With r2SCAN+SOC, we obtain for a neutral hafnium antisite on the zirconium site (site 1 of 2) in HfZr3CN3 (Pmmm, orthorhombic) (32-atom cell, from the pure elements) (remark: doubtful: it includes the strain energy of another functional's geometry) a defect formation energy of 0.0 eV.

Calculations on Sn2GeSeTe2 (P3m1, trigonal) with GGA-PBEsol yield a wavenumber of the lowest-lying optical phonon at the Brillouin zone centre (negative if imaginary) of 51.37 cm^-1.

With r²SCAN, we obtain for CoCuGaAs(010) surface (Pmn21, orthorhombic) (17.3 Å film) a computed band-gap energy of 0.0 eV.

With r2SCAN+SOC, we obtain for a neutral hafnium antisite on the rhodium site in Cu3Au-type HfRh3 (32-atom cell) an electronic DOS in a window of about ±0.4 eV centered on the Fermi energy of 0.774 states/eV per atom.

With GGA-PBE, we obtain for Li3Ag (Fm-3m, cubic) an atomic volume of 16 Å3/atom.

Calculations on Cd5MgS5Se(10-10) surface (P31m, trigonal) (18.6 Å film) with HSE06@PBE yield an IP of 6.7 eV.

With GGA-PBE, we obtain for SrTiO3 (strontium titanium trioxide) (Imma, orthorhombic) an a of 5.564 Å, a cell parameter along the b axis of 7.860 Å and a c lattice constant of 5.575 Å.

With PET-MAD-S 1.6+D3(BJ) (machine-learned potential), we obtain for Y2ScInN4 (R3m, rhombohedral) an elastic stiffness c44 of 95.89 GPa and a Poisson's ratio (Voigt–Reuss–Hill average) of 0.236.

Calculations on a neutral antimony antisite on the bismuth site (next to 2 Se and 4 Te) in BiSbSeTe2 (P1, triclinic) (30-atom cell, from the pure elements) with GGA-PBEsol yield a defect formation energy of 0.2 eV.

Calculations on the (100) surface of TiSiGe (Fdd2) (4.9 Å film) with DFT-LDA yield an electronic DOS in a window of about ±0.2 eV centered on the Fermi energy of 0.510 states/eV per atom.

With PW91, we obtain for Fe2PtNi9(0001) surface (P-3m1, trigonal) (18.6 Å film) a net magnetization of 1.0 μ_B/atom.

Calculations on CdMgTe2 (P-4m2, tetragonal) with GGA-PBEsol yield a computed band-gap energy of 1.4 eV.

With rSCAN, we obtain for In2GaAlAs2N2 (Pm, monoclinic) an electronic DOS in a window of about ±0.4 eV centered on the Fermi energy of 0.070 states/eV per atom.

Calculations on HfSnO4(101) surface (I41/amd, tetragonal) (9.7 Å film) with PBE0@PBE yield an IP of 8.1 eV.

Calculations on a sheet of BiSbTe3 (C2/m) (2 layers) with r2SCAN+rVV10 yield a computed band-gap energy of 0.6 eV.

Calculations on SnSiO4(010) surface (P21/c, monoclinic) (4.6 Å film) with GGA-PBEsol yield a surface formation energy of 1.1 J/m².

Calculations on a neutral oxygen vacancy (next to 1 Ge, 1 Si and 1 Sn) in Sn2GeSiO8 (Cmmm, orthorhombic) (24-atom cell) with GGA-PBE yield a computed max. energy gap near EF of 1.885 eV and a computed energy gap between occupied and unoccupied states of 1.885 eV.

With r²SCAN, we obtain for the (11-20) surface of Ge4Si3C (P3m1) (5.6 Å film) an electron work function of 4.8 eV.

Calculations on Li3PS2Se2(100) surface (P-421m, tetragonal) (6.2 Å film) with r²SCAN yield a CBM depth below vacuum of 3.4 eV.

Calculations on Sr2FeO4 (I4/mmm, tetragonal) with PET-OMat-S (machine-learned potential) yield an atomic volume of 14 Å3/atom.

Calculations on wurtzite gallium monophosphide(10-10) surface (9.9 Å film) with GGA-PBEsol yield a computed minimum direct band gap of 1.457 eV. In the lab, GaP (P63mc) shows a band gap of 2.19 eV (nanostructure, film, 10 K, photoluminescence excitation).

Calculations on Gd4LuSc3O12 (P-1, triclinic) with GGA-PBE yield a mean interatomic distance between lutetium and its 6 nearest neighbouring atoms of 2.205 Å.

With PET-OMAD-S (machine-learned potential), we obtain for P substituting for Se (3-fold site) in GeSc2Se2Te2 (R3m) (1 in 8) (remark: doubtful: it includes the strain energy of another functional's geometry) an energy of substitution of 1.7 eV.

Calculations on the (11-20) surface of In2Bi (P-6m2) (8.1 Å film) with DFT-LDA yield an electronic DOS in a window of about ±0.2 eV centered on the Fermi energy of 0.532 states/eV per atom.

Calculations on a neutral indium antisite on the scandium site (site 1 of 4) in YSc4InN6 (C2, monoclinic) (36-atom cell, from the pure elements) with SevenNet-l3i5+D3(BJ) (machine-learned potential) yield a defect formation energy of 4.4 eV.

Calculations on a nanosheet of Mo3Se4 (R-3m, rhombohedral) (2 layers) with DFT-LDA yield a computed band-gap energy of 0.0 eV. As measured, bulk Mo3Se4 (Chevrel phase, R-3) has a band gap of 0 eV (a metal, no gap).

With GGA-PBEsol, we obtain for a gallium-for-silicon substitution (next to 6 Ti) in TaTi2C2Si (P3m1, trigonal) (25% Ga) an electronic DOS in a window of about ±0.4 eV centered on the Fermi energy of 0.340 states/eV per atom.

With GGA-PBE, we obtain for the (001) facet of Ge (germanium) (5.8 Å film, hydrogen-capped) an IP of 5.1 eV.

Calculations on the (010) facet of InSb (indium monoantimonide) (Pmmn, orthorhombic) (12.0 Å film) with GGA-PBE yield a surface formation energy of 0.2 J/m².

With GGA-PBE, we obtain for ZnHfSb2(11-20) surface (R3m, rhombohedral) (6.8 Å film) a mean NN distance of 2.720 Å, a film thickness (nucleus to nucleus) of 5.118 Å and a shortest interatomic distance of 2.618 Å.

With MACE-MPA-0 (machine-learned potential), we obtain for CdMnTe2 (P-3m1, trigonal) (remark: not the ground state) a bulk modulus B of 48 GPa. Measurements on Cd0.5Mn0.5Te (alloy, zincblende, F-43m) find a bulk modulus of 40 GPa (ultrasonic).

With GGA-PBEsol, we obtain for a neutral sulfur vacancy in TaSnS2 (P63/mmc, hexagonal) (32-atom cell) a mean radial displacement of the defect's first coordination shell (positive outward) of -0.083 Å and a displacement d_max of the most displaced host atom of 0.089 Å.